Simulation summary

NaGeBr3 [R3c, #161] by r²SCAN -> r2SCAN high-frequency relative permittivity 3.80
InSnBr3 [R3c, #161] by r2SCAN+rVV10 -> calculated density 4.65 g/cm3, energy above the convex hull of competing phases 48 meV/atom, cohesive energy per atom 2.87 eV per atom
thortveitite-type Mn2As2O7 by r2SCAN+rVV10 -> volume 12.5 Å3/atom; vs experiment: volume = 12.57 Å³/atom (295 K, diffraction)
NaLaO2 [R-3m, #166] by r²SCAN -> volume 16.1 Å3/atom
V3CAs [Cmcm, #63], compare: mixture by LDA against the same mixture -> formation energy with respect to competing phases (LDA) -17 meV/atom
Ra2ZrSe4 [I4/mmm, #139] by r²SCAN -> net spin moment 0.00 μB/atom
CaPtSn [Pnma, #62] by r²SCAN -> ħω_p (minimum over directions) 3.09 eV, ωp (maximum over directions) 4.36 eV, r.m.s. velocity on the Fermi surface 5.95 10⁵ m/s, product of bulk resistivity and electron mean free path 20.9 10⁻¹⁶ Ω m², best-axis ρλ product 16.8 10⁻¹⁶ Ω m², product of bulk resistivity and mean free path along the least favourable axis 32.7 10⁻¹⁶ Ω m²
BiAlF6 [Fm-3m, #225] by r2SCAN, of the electrons alone, at long wavelengths -> refractive index 1.460, birefringence 0.000
ThNiAsPo2 [Cmcm, #63] by r2SCAN+rVV10 -> volume 25.7 Å3/atom
α-PbO2-type SnO2 by HSE06 -> theoretical min. direct gap 3.13 eV; vs experiment: SnO2 (Pbcn): band gap = 3.74 eV (film, optical transmission)
BaPt [P63/mmc, #194], wavelength: 1064, thickness: 10 by GGA-PBEsol -> minimum ħω_p over polarizations 2.26 eV, ωp,mid/ωp,max (principal values) 0.89, R at 1064 nm 48 %, −ε1/ε2 at 1064 nm 0.28, CIELAB L* 66, color coordinate a* 0.00
CsTlPo4 [P4/mmm, #123] by r2SCAN+rVV10 -> total solar absorptance of a smooth, flat surface 34 %, −ε1/ε2 at 633 nm 3.97, R at 633 nm 70 %, luminous transmittance in daylight (10 nm film) 81 %, polarization contrast in reflectance at 633 nm 69 points